{"formula": "TeZn", "case": "+1% (001) biaxial strain", "xc": "DFT (PBE)", "remark": "doubtful", "εs": 12.3, "experiment": "unstrained TeZn (F-43m): static permittivity 10.1"}
{"formula": "OSSn₂", "case": "two-dimensional structure, under an in-plane biaxial strain of -1%", "xc": "PET-MAD-S 1.6+D3(BJ) (machine-learned potential)", "E_strained − E_unstrained [meV per atom]": 1.059, "mean in-plane stress (σxx + σyy)/2 (negative in compression) [N/m]": -0.427}
{"formula": "NiRuTi₂", "sg": "P4/mmm, No. 123", "case": "P = 6 GPa", "xc": "MACE-MPA-0 (machine-learned potential)", "average volume per atom [A^3/atom]": 13.6}
{"formula": "CaF2-type In₂Pt", "xc": "PET-MAD-S 1.6 (machine-learned potential)", "polycrystalline longitudinal sound velocity [km s⁻¹]": 3.313, "aggregate shear-wave velocity VS [km s⁻¹]": 1.433, "θD from elastic constants [K]": 172.2}
{"formula": "ordered Cd₀.₅Zn₀.₅S₀.₇₅Se₀.₂₅", "sg": "P3m1, No. 156", "xc": "HSEsol", "calculated E_gap [eV]": 1.53}
{"formula": "O₃PbZr", "sg": "Amm2, No. 38", "case": "P = 1.5 GPa", "xc": "HSE03", "calculated E_gap [eV]": 3.46}
{"formula": "Cl₃CsTl", "sg": "Fm3̄m, No. 225", "case": "-1% (001) biaxial strain", "xc": "DFT (PBE)", "calculated E_gap [eV]": 0.86, "experiment": "unstrained Cl3CsTl (perovskite): optical gap 2.5 eV (approximate)"}
{"formula": "AlC₂Ga₂", "sg": "I4/mmm, No. 139", "xc": "DFT-LDA", "density of states within about 0.2 eV of the Fermi energy [states/eV per atom]": 0.329}
{"formula": "Bi2RuFeO6", "sg": "Pmm2", "xc": "DFT-LDA", "remark": "doubtful", "density of states within about 0.2 eV of the Fermi energy [states/eV per atom]": 0.438, "spin polarisation in the vicinity of the Fermi level [%]": -57.17, "maximum atom-resolved spin moment [Bohr magnetons]": 3.425}
{"formula": "wurtzite GaP", "case": "-1.5% (0001) biaxial strain", "xc": "HSE06@PBE", "calculated E_gap [eV]": 2.07, "experiment": "GaP (P63mc): band gap 2.19 eV (nanostructure, film, 10 K, photoluminescence excitation)"}
{"formula": "β-SbO2", "sg": "C2/c", "case": "+3% uniaxial strain along [100]", "xc": "PBE+D4", "remark": "without LO-TO splitting", "highest Γ-point phonon frequency [cm⁻¹]": 686}
{"formula": "AgCu₅Sn₂", "sg": "Pm, No. 6", "case": "+0.8% [001] uniaxial strain", "xc": "DFT (PBE)", "calculated E_gap [eV]": 0.00}